Calculated properties

Within HSEsol, PbSiP2 (space group P3m1) (+0.8% biaxial strain in the (0001) plane) is found to have a computed energy band gap of 0.77 eV. Nb₃P₄Ta (space group P1) (C2 order) was studied in WC, where its computed energy band gap equals 0.00 eV. Within DFT-PBEsol, carobbiite (FK) is found to have a computed energy band gap of 6.15 eV. In the lab, it shows a band gap of 10.8 eV. Within r²SCAN+rVV10, Pt3NiGeSi3 (space group Pm) (+3% uniaxial strain along [001]) is found to have a computed energy band gap of 0.00 eV. F₆GaNa₃ (space group Fm3̄m) was studied in DFT (r2SCAN), where its computed energy band gap equals 6.54 eV. Al₃BGa₂N₆ (space group P31m) (-1% biaxial strain in the (0001) plane) was studied in HSE06@PBE, where its computed energy band gap equals 4.90 eV. HfO₂ (space group P4₂/nmc) was studied in PBEsol+SOC, where its computed energy band gap equals 4.58 eV. In experiments on HfO2 (phase not stated), the band gap is 5.5 eV (bulk). 1T-SSeSn was studied in r²SCAN+D3(BJ), where its computed energy band gap equals 1.04 eV. In the lab, SSeSn (alloy, P-3m1) shows a band gap of 1.59 eV (nanostructure, diffuse reflectance). Fe₂MnNi₉ (space group P4/mmm) was studied in LDA (VWN), where its computed energy band gap equals 0.00 eV. H₂KRb (space group P4/mmm) was studied in WC, where its computed energy band gap equals 2.73 eV. Within DFT-PBE, beta-AlGaO₃ (space group C2/m) (+3.6% biaxial strain in the (010) plane) is found to have a computed energy band gap of 2.66 eV. Measurements on AlGaO3 (alloy, R-3c) find a band gap of 6.45 eV (film, XPS energy-loss onset). Within HSE06@PBE, monoclinic Li2ZrO3 (space group C2/c) is found to have a computed energy band gap of 5.84 eV. In experiments on Li2ZrO3 (C2/c), the smallest direct gap is 5.5 eV (powder, UV-vis diffuse reflectance). Li₂NbO₆Ta (space group Fm3̄m) was studied in HSE06@PBE, where its computed energy band gap equals 3.84 eV. BaPbTi2O6 (space group P4/mmm) was studied in LAK, where its computed energy band gap equals 2.34 eV. B2 AuLi was studied in r²SCAN+D3(BJ), where its computed energy band gap equals 0.00 eV. Within AM05, GeNi₆Ru₂Si₃ (space group Pm) is found to have a computed energy band gap of 0.00 eV. MgCr4S8 (space group R3m) was studied in DFT (LDA), where its computed energy band gap equals 0.00 eV. O₄SiTi (space group Cmmm) (-2.25% uniaxial strain along [100], other dimensions held) was studied in r²SCAN0, where its computed energy band gap equals 3.77 eV. Within r²SCAN+D3(BJ), B₇InP₈ (space group Pmm2) (at 1.5 GPa) is found to have a computed energy band gap of 0.00 eV. O₆Pb₂SnTi (space group R3m) was studied in HSEsol, where its computed energy band gap equals 4.05 eV. BeS₂Zn (space group P3m1) (+3% biaxial strain in the (0001) plane, other dimensions held) was studied in GLLB-SC, where its computed energy band gap equals 4.68 eV. Within DFT (r2SCAN), Mo₂NbO₁₀V (space group P4mm) (+2.4% shear strain between [001] and [100]) is found to have a computed energy band gap of 0.00 eV. Se (space group P3₁21) (-2.25% biaxial strain in the (0001) plane) was studied in r²SCAN+D3(BJ) (remark: doubtful: it relaxed to a cell whose proportions differ from the given one's by over 8%), where its computed energy band gap equals 0.92 eV. In experiments on unstrained Se (gray, helical chains, P3121), the band gap is 1.84 eV. Within DFT-PBE, A15 GeV₃ (space group Pm3̄n) (on the lattice of V3Si) is found to have a computed energy band gap of 0.00 eV. In experiments on unstrained GeV3 (A15, Pm-3n), the band gap is 0 eV (a metal, no gap). Ba₂O₆TiZr (space group P4mm) was studied in DFT (r2SCAN), where its computed energy band gap equals 2.80 eV. Experiment gives Ba2O6TiZr (alloy, Pm-3m) a band gap of 3.3 eV (diffuse reflectance). Within DFT (r2SCAN), AgBiNCl (space group R3m) (at 1.5 GPa) is found to have a computed energy band gap of 0.98 eV. TaMoGe2Si2 (space group Cm) was studied in WC, where its computed energy band gap equals 0.00 eV. Pd2Si (space group P-62m) (at 2.5 GPa) was studied in DFT-PBEsol, where its computed energy band gap equals 0.00 eV. In the lab, Pd2Si (P-62m) at ambient pressure shows a band gap of 0 eV (a metal, no gap). Within DFT-PBE, Hf2TaNbC4 (space group P4mm) is found to have a computed energy band gap of 0.00 eV. Ge₄Si₃Sn (space group I4̄2m) was studied in GFN1-xTB (tight binding) (remark: doubtful: the gap is so narrow that the bands may be crossed or inverted), where its computed energy band gap equals 0.05 eV. CCrNTi (space group P4/mmm) (on the lattice of TiHfCN) was studied in DFT-PBE, where its computed energy band gap equals 0.00 eV. Within PBE0, Cu₂GaInSe₄ (space group I4̄) is found to have a computed energy band gap of 1.69 eV.